Calculated properties

zincblende SiGe ([110]–[001] shear strain: +1.8%) was studied in DFT-r2SCAN, where its static permittivity equals 13.0.

Within DFT-r2SCAN, TlSbVO4 [P4322] is found to have a largest spin moment on one atom of 0.000 μB.

Within SCAN, Mn2ReCSn [P4/mmm, No. 123] (+0.5% isotropic strain within the (001) plane) is found to have a density of states within about 0.2 eV of the Fermi level of 0.575 states/eV per atom, a spin polarisation near the Fermi level of -69.64 % and a largest spin moment on one atom of 2.841 μB.

Nb3AsP2 [C2] was studied in PET-OMAD-S (machine-learned potential), where its shear modulus (Hill average) equals 87.02 GPa, its Young's modulus (Hill average) equals 223.0 GPa, its Poisson's ratio (Hill average) equals 0.281, its longitudinal speed of sound in a polycrystal equals 6.328 km/s, its transverse speed of sound in a polycrystal equals 3.492 km/s and its elastic Debye temperature equals 458.6 K.

Ba2ScTaO6 [P4/mmm, No. 123] (-1.2% isotropic strain within the (001) plane) was studied in DFT-r2SCAN (remark: without LO-TO splitting), where its top optical phonon equals 738 cm⁻¹.

ThTi2O6 [C2/c, No. 15] (+0.5% strain applied along the [010] axis) was studied in DFT-r2SCAN, where its lattice constant a equals 10.81 Å, its lattice constant b equals 8.637 Å, its lattice constant c equals 5.189 Å, its density equals 6.417 g/cm³, its mean distance to the nearest neighbour equals 1.959 Å and its shortest distance from Ti to its first shell of neighbours equals 1.864 Å. As measured, ThTi2O6 (C2/c) has a = 10.799, b = 8.57, c = 5.192 Å (single crystal, single-crystal XRD, on the paper's own axes). As measured, unstrained ThTi2O6 (α, C2/c) has a density of 6.462 g/cm³ (single crystal, from lattice constants, X-ray).

B2 TiZn [Pm-3m] (-1.6% biaxial strain in the (001) plane) was studied in DFT-PBEsol, where its volume equals 14.8 Å³ per atom.

Rb3Cl2I [P-6m2, No. 187] (at the lattice parameters of K3Cl2I) was studied in HSE06@PBE, where its calculated smallest direct gap equals 4.772 eV.

Within DFT (LDA), RuNi3CuAl5 [P4mm, No. 99] ([100]–[001] shear strain: +2.4%) is found to have a calculated band gap of 0.00 eV.

Within DFT-PBEsol, IrCo2NiGe4 [P4/mmm, No. 123] is found to have a density of states within about 0.2 eV of the Fermi level of 0.713 states/eV per atom.

VNbO4 [Cmmm] was studied in LDA (VWN), where its net moment equals 0.30 μB per atom.

Within DFT (LDA), Ge3Si3N8 [Pm] (+0.75% biaxial strain in the (001) plane) is found to have a calculated smallest direct gap of 3.595 eV.

TiMoN2 [P-6m2] (+0.8% biaxial strain in the (0001) plane) was studied in DFT (LDA), where its density of states within about 0.2 eV of the Fermi level equals 0.377 states/eV per atom, its mean Fermi velocity equals 2.094 10⁵ m/s, its energy relative to the unstrained cell equals 3.111 meV/atom and its mean in-plane stress, positive in tension equals 6.244 GPa.

In2B3P5 [Imm2, No. 44] was studied in DFT-PBEsol, where its energy of formation equals -0.04 eV per atom.

MgAlLuO4 [I4mm] was studied in SevenNet-l3i5 (machine-learned potential), where its volume equals 11.2 Å³ per atom.

InGaNSb [R3m, No. 160] was studied in DFT-PBE (remark: doubtful), where its mean Fermi velocity equals 4.098 10⁵ m/s.